{"formula": "RbUO₃", "sg": "Pm3̄m", "xc": "r2SCAN+U", "maximum spin moment within an atomic sphere [Bohr magnetons]": 0.94, "experiment": "ordered moment 0.2 μB (for U, roughly, at a low temperature, by neutron diffraction, on a powder)"}
{"formula": "CaCrSi₂O₆", "sg": "C2/c", "xc": "r2SCAN+U", "maximum spin moment within an atomic sphere [Bohr magnetons]": 3.15}
{"formula": "Ti₂FeAl₃", "sg": "P6₃/mmc", "xc": "r2SCAN", "maximum spin moment within an atomic sphere [Bohr magnetons]": 2.32, "E(best non-AM order) − E(best AM order) [meV per magnetic atom]": -28}
{"formula": "Cs₂Li₂PaSe₄", "sg": "C2/m", "xc": "r2SCAN+rVV10", "maximum spin moment within an atomic sphere [Bohr magnetons]": 0.98}
{"formula": "Zr2VSi2", "sg": "P4/mbm", "xc": "r2SCAN", "maximum spin moment within an atomic sphere [Bohr magnetons]": 1.38, "E(best non-AM order) − E(best AM order) [meV per magnetic atom]": -61}
{"formula": "SrFe₂AsN", "sg": "Cmcm", "xc": "r2SCAN", "maximum spin moment within an atomic sphere [Bohr magnetons]": 2.61, "E(best non-AM order) − E(best AM order) [meV per magnetic atom]": -182}
{"formula": "MgMo2O2(PO4)2", "sg": "P-1", "xc": "r2SCAN+U", "maximum spin moment within an atomic sphere [Bohr magnetons]": 1.70}
{"formula": "Li₃Pa₂ZrSe₆", "sg": "C2/m", "xc": "r2SCAN", "maximum spin moment within an atomic sphere [Bohr magnetons]": 1.32}
{"formula": "GdNi₃Al₉", "sg": "R32", "xc": "r2SCAN", "maximum spin moment within an atomic sphere [Bohr magnetons]": 7.12, "average spin splitting in the highest 1 eV of occupied states [eV]": 0.011, "average spin splitting in the lowest 1 eV of unoccupied states [eV]": 0.010, "max. current spin polarization P_max [%]": 0.0, "E(best non-AM order) − E(best AM order) [meV per magnetic atom]": -0.1}
{"formula": "Mn₂Fe₂Ru", "sg": "C2/m", "xc": "r2SCAN", "maximum spin moment within an atomic sphere [Bohr magnetons]": 3.49}
{"formula": "Mn₄CrF₁₀", "sg": "R3̄m", "xc": "r2SCAN+U", "maximum spin moment within an atomic sphere [Bohr magnetons]": 4.35}
{"formula": "PdAuF5", "sg": "C2/c", "xc": "r2SCAN", "maximum spin moment within an atomic sphere [Bohr magnetons]": 0.51}
{"formula": "ZrVTe₄", "sg": "C2/m", "xc": "r2SCAN+rVV10", "maximum spin moment within an atomic sphere [Bohr magnetons]": 1.75}
{"formula": "TlAc₂PuO₈", "sg": "P2/m", "xc": "r2SCAN", "maximum spin moment within an atomic sphere [Bohr magnetons]": 1.16}
{"formula": "GdSeBr", "sg": "Pmmn", "xc": "r2SCAN+rVV10", "maximum spin moment within an atomic sphere [Bohr magnetons]": 6.98}
{"formula": "Li₄MnRhO₆", "sg": "C2", "xc": "r2SCAN+U", "maximum spin moment within an atomic sphere [Bohr magnetons]": 2.64}
{"formula": "Na₂Mn₂Cl₇", "sg": "C2/m", "xc": "r2SCAN+U+rVV10", "maximum spin moment within an atomic sphere [Bohr magnetons]": 4.08}
{"formula": "Ti₂FeIr₂CuAl₂", "sg": "P4̄m2", "xc": "r2SCAN", "maximum spin moment within an atomic sphere [Bohr magnetons]": 1.91}
{"formula": "Zr₆VRu₅", "sg": "Immm", "xc": "r2SCAN", "maximum spin moment within an atomic sphere [Bohr magnetons]": 2.29}
{"formula": "MnRhCu2", "sg": "P4/mmm", "xc": "r2SCAN", "maximum spin moment within an atomic sphere [Bohr magnetons]": 3.89}
{"formula": "ScCoRhSn", "sg": "F-43m", "xc": "r2SCAN", "maximum spin moment within an atomic sphere [Bohr magnetons]": 1.53}
{"formula": "Ce2PuBr8", "sg": "C2/m", "xc": "r2SCAN+rVV10", "maximum spin moment within an atomic sphere [Bohr magnetons]": 5.22}
{"formula": "C₇H₆MnN₄O₂", "sg": "P2₁/c", "xc": "r2SCAN+rVV10", "maximum spin moment within an atomic sphere [Bohr magnetons]": 4.01, "average spin splitting in the highest 1 eV of occupied states [eV]": 0.009, "average spin splitting in the lowest 1 eV of unoccupied states [eV]": 0.018, "E(best non-AM order) − E(best AM order) [meV per magnetic atom]": 0.0}
{"formula": "K₂AgFeCl₆", "sg": "P2₁/c", "xc": "r2SCAN+U+rVV10", "maximum spin moment within an atomic sphere [Bohr magnetons]": 4.02, "average spin splitting in the highest 1 eV of occupied states [eV]": 0.015, "average spin splitting in the lowest 1 eV of unoccupied states [eV]": 0.005, "E(best non-AM order) − E(best AM order) [meV per magnetic atom]": 0.4}
{"formula": "K₅USe₅", "sg": "C2/m", "xc": "r2SCAN+rVV10", "maximum spin moment within an atomic sphere [Bohr magnetons]": 1.37}
{"formula": "BaCu₂(PO₄)₂·H₂O", "sg": "P2₁2₁2₁", "xc": "r2SCAN+U", "maximum spin moment within an atomic sphere [Bohr magnetons]": 0.73, "E(best non-AM order) − E(best AM order) [meV per magnetic atom]": -1.8}
{"formula": "PbCrPa₂O₈", "sg": "Cmmm", "xc": "r2SCAN", "maximum spin moment within an atomic sphere [Bohr magnetons]": 2.26}
{"formula": "BiCrGeO₅", "sg": "P1̄", "xc": "r2SCAN+U", "maximum spin moment within an atomic sphere [Bohr magnetons]": 2.38, "E(best non-AM order) − E(best AM order) [meV per magnetic atom]": -1.1}
{"formula": "Ce₂PdIn₈", "sg": "P4/mmm", "xc": "r2SCAN", "maximum spin moment within an atomic sphere [Bohr magnetons]": 0.97}
{"formula": "NpHI₂", "sg": "Cm", "xc": "r2SCAN+rVV10", "maximum spin moment within an atomic sphere [Bohr magnetons]": 3.40}
{"formula": "CrRh3", "sg": "Pm-3m", "xc": "r2SCAN", "maximum spin moment within an atomic sphere [Bohr magnetons]": 2.85}
{"formula": "alpha-FeC₂O₄·2H₂O", "xc": "r2SCAN+U+rVV10", "maximum spin moment within an atomic sphere [Bohr magnetons]": 3.49}